Computed values

Formula, Space group, experimental value, Functional, Result
Aurivillius-phase La2Bi2Ti3O12, -, -, r²SCAN, ΔH_f -2.99 eV atom⁻¹
thortveitite-type Mg2As2O7, #12, "density 4.004 g/cm³ (thortveitite type, X-ray density)", r²SCAN, crystallographic density D_x 3.97 g/cm^3; energy relative to competing phases -3 meV per atom; energy of cohesion 4.69 eV atom⁻¹
rock-salt RbBr, Fm-3m, "band gap 7.4 eV (rocksalt), density 3.35 g/cm³ (cubic, 298 K)", HSEsol, computed direct gap E_g^dir 5.40 eV; crystallographic density D_x 3.43 g/cm^3; energy relative to competing phases -308 meV per atom
monoclinic LiTi2O4, #12, LiTi2O4 (Fd-3m): volume 10.55 Å³/atom (diffraction), r2SCAN+U, volume per atom 10.8 Å³ per atom
LaCu4Zn, Cmmm, -, r²SCAN, magnetic moment per atom 0.00 μB/atom
orthorhombic Cs2S3, #36, volume 34.21 Å³/atom (diffraction), the RPA on the volume (on PBEsol's orbitals), equilibrium volume V_0 within the random phase approximation (RPA) 34.01 Å³ per atom
cubic U4Re7Si6, #229, volume 16.36 Å³/atom (diffraction), GGA-PBE, volume per atom 16.5 Å³ per atom
cubic K2TlBi, #225, -, HSE, computed direct gap E_g^dir 0.88 eV